Computed values

[r2SCAN meta-GGA] Zr2NaN3 in Cm (remark: without LO-TO splitting): highest zone-center phonon = 650 cm⁻¹
[r²SCAN+rVV10] BiBaLiTe in P4/nmm: least plasma energy over polarisations = 0.07 eV, share of sunlight that a flat surface absorbs = 51 %, plasmonic quality −ε1/ε2 at 633 nm = 0.00, reflectance at 633 nm = 32 %
[r²SCAN+rVV10] Li6NBr3 in Fm-3m: quadrupole coupling of ⁷Li = 0.437 MHz
[r2SCAN meta-GGA] HfSc2N in P6_3/mmc: phonon-limited resistivity at 300 K = 131.8 μΩ cm
[r²SCAN+rVV10 with independent particles and r²SCAN+rVV10's gap, where absorption reaches 1 per μm] MgRbSb in P4/nmm (remark: by direct transitions alone, 0.39 eV above the indirect gap): photon energy at which absorption reaches 1 per μm = 1.87 eV
[r²SCAN+rVV10] K2ThI6 in P-31m: magnetic moment = 0.00 μB per atom
[r²SCAN+rVV10] TiSiPo in P4/nmm: density = 7.29 g/cm³, energy above competing phases = 37 meV/atom, cohesive energy = 4.58 eV/atom, states at Fermi level = 0.33 per eV per atom
[HSE06 hybrid DFT] Cs2HgCdCl6 in Fm-3m: theoretical band gap = 1.74 eV
[GGA-PBEsol] Al3Ga2Sc in P4/mmm, wavelength: 633, thickness: 10: mean absorption of a small sphere in water from 400 to 700 nm = 7.5 μm² per μm³, mean absorption of a small sphere in water from 700 to 1350 nm = 2.6 μm² per μm³, mean ε2 of the transitions between bands from 800 to 2500 nm = 71.0
[r2SCAN meta-GGA] beta-barium metaphosphate: magnetic moment = 0.00 μB per atom
[r²SCAN+rVV10] SnAs2S in Pmn21: hole mass in the heaviest direction = 0.60 mₑ, holes' distance to the next band at their edge = 0.65 eV, electrons' least distance to the next band, among the states near their edge = 0.90 eV, holes' least distance to the next band, among the states near their edge = 0.28 eV, electron mass in the lightest direction within the layers = 0.43 mₑ, ratio of the heaviest to the lightest electron mass within the layers = 1.5
[r²SCAN+rVV10] PbTe2 in I4/mcm: formation energy = -0.28 eV per atom
[GGA-PBEsol] Na3Cu4S4 in P2/m: volume = 17.3 Å³ per atom; vs experiment: Na3Cu4S4 (Pbam): volume 17.96 Å³/atom (diffraction)
[r2SCAN meta-GGA] magnesium hydride in I4_1/amd: volume = 11.2 Å³ per atom; vs experiment: MgH2 (P42/mnm): volume 10.27 Å³/atom (diffraction)
[r²SCAN+rVV10] AgRbSe4 in P2_12_12_1: volume = 28.2 Å³ per atom; vs experiment: volume 29.03 Å³/atom (diffraction)
[r²SCAN+rVV10] lutetium monotelluride in P-6m2 (remark: the magnetic order is undecided): largest atomic moment = 0.28 μB, magnetisation = 0.17 T, size of the spin polarisation at Fermi level = 31 %, lead of parallel spins over the best other order = 0.0 meV per magnetic atom
[r²SCAN+rVV10] silver bismuth telluride in R-3m: theoretical band gap = 0.00 eV; vs experiment: AgBiTe2 (rocksalt (B1), Fm-3m): band gap 0.3 eV
[r2SCAN meta-GGA] NbPbSe2 in P-6m2: density = 7.72 g/cm³, energy above competing phases = -12 meV/atom, cohesive energy = 4.41 eV/atom, states at Fermi level = 0.46 per eV per atom
[r2SCAN meta-GGA] CuYGe in P6_3/mmc: root-mean-square Fermi velocity = 3.89 10⁵ m/s
[r²SCAN+rVV10] PdYb in P2_13: formation energy = -0.70 eV per atom; vs experiment: PdYb (Pm-3m): formation enthalpy -132 kJ/mol (Knudsen effusion mass loss and mass spectrometry)
[r2SCAN meta-GGA] CuZr in P2_1/m: formation energy = -0.13 eV per atom
[the Bethe-Salpeter equation (on r²SCAN's bands)] Ga2ZrCl6 in Fm-3m: binding energy of the lowest singlet exciton by the Bethe-Salpeter equation = 1.077 eV, height of the first bright exciton above the lowest singlet = 305 meV, total oscillator strength of the first bright exciton = 2.29 per nm³, height of the lowest singlet exciton above the lowest triplet = 168.0 meV
[r²SCAN+rVV10] AgLaBaBr6 in P-6: lowest optical vibration = 17 cm⁻¹, top vibration frequency = 172 cm⁻¹
[r²SCAN+D4] TeS in P3_221: volume = 29.3 Å³ per atom